Q: What does GLLB-SC give for HfSnSe$_{4}$ (P2$_{1}$/m)?
A: The theoretical bandgap is 1.3 eV.

Task: estimate the BLYP result for Y$_{2}$CoZn (110) (P4/mmm) (7.2 Å thin film).
Answer: theoretical bandgap 0.0 eV

Task: estimate the HISS result for Ca$_{4}$Zn$_{3}$Sn (R$\bar{3}$m).
Answer: theoretical bandgap 0.0 eV

Task: estimate the PBEsol+U result for a (001) film of CmAs (about 12 Å thick, with Er for the outermost Cm).
Answer: theoretical bandgap 0.0 eV

Q: What does PBEsol give for Cs$_{2}$OsO$_{2}$Cl$_{4}$ (100) (I4/mmm) (3.6 Å thin film)?
A: The theoretical bandgap is 1.7 eV.

When bulk Tl2Te3 (C2/c) is measured, the band gap is 0.7 eV.
Q: What does HSE06 give for the (010) surface of Tl2Te3 (C2/c) (12.9 Å film)?
A: The theoretical bandgap is 1.2 eV.

Task: estimate the r²SCAN+D3(BJ)-ATM+SOC result for the (100) surface of La3Bi2Te (Immm) (9.2 Å film).
Answer: theoretical bandgap 0.0 eV

Q: What does HSE06 give for Pd3Au2AgSn6 (C2/m)?
A: The theoretical bandgap is 0.0 eV.

Task: estimate the r²SCAN+D3(BJ) result for a 2D slab of Hf$_{3}$TiS$_{4}$Se$_{4}$ (Cm) (2-layer slab).
Answer: theoretical bandgap 0.5 eV

Q: What does LDA give for VSnS$_{4}$ (110) (Imma) (7.4 Å thin film)?
A: The theoretical bandgap is 0.0 eV.

Task: estimate the HSE06 result for Sc$_{3}$HfCu$_{2}$ (110) (P4/mmm) (9.0 Å thin film).
Answer: theoretical bandgap 0.0 eV

Q: What does PBEsol give for ScAuAg (100) (P4/nmm) (3.5 Å thin film)?
A: The theoretical bandgap is 0.0 eV.

Q: What does HSE06 give for K$_{2}$PtTeSe (C2/m)?
A: The theoretical bandgap is 1.7 eV.

Task: estimate the rVV10 result for a 2D slab of TaSn$_{3}$S$_{4}$Se$_{4}$ (Pm) (3-layer slab).
Answer: theoretical bandgap 0.0 eV

In the lab, RhTeCl (C2/m) shows a band gap of 0.7 eV (295 K, transmission EELS excitation onset).
Q: What does HSEsol give for RhTeCl (C2/m)?
A: The theoretical bandgap is 1.6 eV.

Task: estimate the HSE06+D3 result for a 2D slab of ScSiTe$_{3}$ (P$\bar{3}$1m) (1 ML).
Answer: theoretical bandgap 1.3 eV

Task: estimate the HSE06 result for BeCd$_{4}$SSe$_{4}$ (11$\bar{2}$0) (R3m) (6.2 Å thin film).
Answer: theoretical bandgap 2.5 eV

Q: What does HSE06 give for Ti$_{4}$GaSn (11$\bar{2}$0) (P$\bar{6}$m2) (4.6 Å thin film)?
A: The theoretical bandgap is 0.0 eV.

Q: What does HSE06 give for AgHg$_{2}$GaSe$_{3}$S (Cm)?
A: The theoretical bandgap is 0.7 eV.

Q: What does PBEsol give for Pt$_{8}$Ag (100) (I4/mmm) (20.2 Å thin film)?
A: The theoretical bandgap is 0.0 eV.

Q: What does PBEsol give for a (11$\bar{2}$0) slab of Hf$_{3}$TiP$_{4}$ (slab thickness of about 7 Å)?
A: The theoretical bandgap is 0.0 eV.

Task: estimate the HSE06 result for V$_{3}$W$_{3}$N$_{4}$ (110) (P4mm) (8.2 Å thin film).
Answer: theoretical bandgap 0.0 eV

Q: What does HISS+SOC give for Ni$_{2}$Ga$_{2}$Al (11$\bar{2}$0) (P$\bar{3}$m1) (4.0 Å thin film)?
A: The theoretical bandgap is 0.0 eV.

Q: What does r2SCAN give for Rh$_{2}$Co$_{5}$Ni (11$\bar{2}$0) (R3m) (6.4 Å thin film)?
A: The theoretical bandgap is 0.0 eV.

Q: What does HSE06+D3(BJ) give for a 2D slab of TaMo$_{3}$S$_{4}$Se$_{4}$ (Pm) (1 ML)?
A: The theoretical bandgap is 0.0 eV.

Task: estimate the PBEsol+DMFT result for Fe$_{2}$Co (I4/mmm).
Answer: theoretical bandgap 0.0 eV

Task: estimate the HSE06 result for Mg$_{2}$CdHgSe$_{4}$ (I$\bar{4}$).
Answer: theoretical bandgap 2.1 eV

Q: What does HSE06 give for a (100) film of SrPd2InSn (about 9 Å thick (on the ordered crystal's own axes), with Pb for the outermost Sn)?
A: The theoretical bandgap is 0.0 eV.

Q: What does HSE06 give for MgFeF$_{4}$ (001) (C2/c) (7.1 Å thin film)?
A: The theoretical bandgap is 3.7 eV.

Task: estimate the HSE06 result for Cd$_{2}$ZnS$_{2}$Te (010) (Cm) (6.2 Å thin film).
Answer: theoretical bandgap 2.7 eV

Task: estimate the HSE06 result for the (11-20) surface of AgIn3 (P-6m2) (4.8 Å film).
Answer: theoretical bandgap 0.0 eV

Q: What does LDA give for MgSc$_{2}$N (P6$_{3}$/mmc)?
A: The theoretical bandgap is 0.0 eV.